Simulation summary

formula & symmetry & case & theory & remark & result & measured \\
\hline
Hf₅Zr₃Pt₂Cu₂ & Cm & - & DFT (r2SCAN) & - & lattice constant a 9.115 Å; lattice constant b 9.125 Å; lattice constant c 5.995 Å; density 12.12 g/cm³; mean distance to the nearest neighbour 2.837 Å; β of the conventional cell 112.4 ° & - \\
Hf₃Ta₃Si₄ & Amm2 & under uniaxial strain of -1% in the [100] direction & DFT-PBEsol & - & volume 16.4 Å³ per atom & - \\
Pd3Ni3Ag2AuSn6 & R3 & - & DFT (r2SCAN) & - & lattice constant a 7.549 Å; lattice constant c 16.49 Å; density 9.920 g/cm³; mean distance to the nearest neighbour 2.652 Å; shortest distance from Ag to its first shell of neighbours 2.722 Å; longest distance from Ag to its first shell of neighbours 2.991 Å & - \\
Bi2InS4I & C2/m & -1.5% biaxial strain in the (001) plane & DFT-PBEsol & - & volume 26.1 Å³ per atom & - \\
HfZrIr2Co2Tl2 & P-4m2 & - & MACE-MPA-0 (machine-learned potential) & - & lowest optical phonon at the zone centre (negative if imaginary) 64.56 cm⁻¹ & - \\
U3Sb4 & I-43d & +2.4% biaxial strain in the (111) plane, other dimensions held & PET-OMat-S+D3(BJ) (machine-learned potential) & - & energy relative to the unstrained cell 15.68 meV/atom; mean in-plane stress, positive in tension 3.825 GPa & - \\
cubic potassium hexabromotellurate & - & under uniaxial strain of -2% in the [001] direction & DD-PBE0 & - & calculated band gap 3.33 eV & unstrained K2TeBr6 (P21/c): optical gap = 2.17 eV (optical) \\
NiPtO₄ & P3̄m1 & - & r2SCAN+rVV10 & - & hole mass (harmonic mean over directions) 2.552 m_e & - \\
Ba₂CoAl & R3m & - & DFT-PBEsol & doubtful & lattice constant c 25.85 Å & - \\
Cs₃RhF₆ & C2/m & - & hybrid DFT (HSE06) & - & calculated smallest direct gap 4.724 eV & - \\
SbGaS₂Se & Cm & - & DFT-PBEsol & without LO-TO splitting & highest zone-center phonon frequency 349 cm⁻¹ & - \\
Hg₂SSe & P3m1 & - & DFT-PBEsol & - & volume 27.2 Å³ per atom & - \\